Computed values

Formula  Space group  Case  Functional  V/N [Å³ per atom]  experimental value
rutile SnO2  P42/mnm  -  DFT (PBE)  12.6  volume = 11.92 Å³/atom (diffraction)
FeCu$_3$ intermetallic  P4/mmm  (001) biaxial strain, ε = +1.2%  DFT (PBEsol)  11.5  -
ordered InTe$_{0.25}$Se$_{0.375}$S$_{0.375}$  Pm  (001) biaxial strain, ε = +1.5%  PET-MAD-S 1.6+D3(BJ) (machine-learned potential)  30.3  -
Ca$_2$NiAs$_2$O$_8$  C2/m  -  PBE+U  14.5  -
HfZrV2O8  C222  -  DFT (PBEsol)  12.3  -
Zn2SSe  P-4m2  -1% biaxial strain in the (001) plane  DFT (LDA)  19.7  -
hexagonal WO3  P6/mmm  -  SevenNet-0 (machine-learned potential)  15.7  volume = 14.99 Å³/atom (diffraction)
yttrium lutetium nickel antimonide (YLu$_3$Ni$_4$Sb$_4$)  P-43m  at p = 6 GPa  DFT (r2SCAN)  19.3  -
ordered TaGa$_{0.5}$Al$_{0.5}$  Pmmm  -  DFT (PBEsol)  16.3  -
cubic BaSnO3  Pm-3m  -0.5% uniaxial strain along [111]  CHGNet 0.3.0 (machine-learned potential)  14.7  unstrained BaSnO3 (Pm-3m): volume = 13.87 Å³/atom (diffraction)
Hg$_3$S$_2$Se  P3m1  -  DFT (PBEsol)  26.7  -
In2O3  C2/m  -  revPBE  14.0  In2O3 (R-3c): volume = 12.61 Å³/atom (diffraction)
Ge2SbAsSe5  P3m1  -  rev-vdW-DF2  23.9  -
Fe$_7$Co$_5$Ni$_2$ intermetallic  P2/m  -  DFT (PBEsol)  11.0  -
γ′-Fe$_4$C  -  uniaxial [110] strain of +1.6%  PET-OMat-S (machine-learned potential)  10.7  -
InAlPAs  Pmn21  -  DFT (PBE)  24.9  -